* InGa3Al2N6 in Cm: DFT (LDA) a 11.76 Å, unit cell dimension b 3.184 Å, cell parameter along the c axis 7.584 Å, mass density 5.599 g/cm^3, mean NN distance 1.915 Å, cell angle beta (conventional cell) 105.2 °
* Al2GaInN4 in P3m1: DFT-PBEsol computed direct band gap 1.113 eV
* α-scandium: MACE-MPA-0 (machine-learned potential) cell volume per atom 24.3 A^3/atom [expt.: volume 25.00 Å³/atom (diffraction)]
* InB7N8 in Cm: HSE06@PBE (remark: doubtful: the step to a band edge, which was taken from another method's bands, may not hold here) computed direct band gap 0.403 eV